Benchmark for C2H10MoN2O10S2 (C2/c)

Volume
- calculated, r2SCAN+U+rVV10: 8.99 Å³/atom
- measured: 9.45 Å³/atom (293 K, diffraction)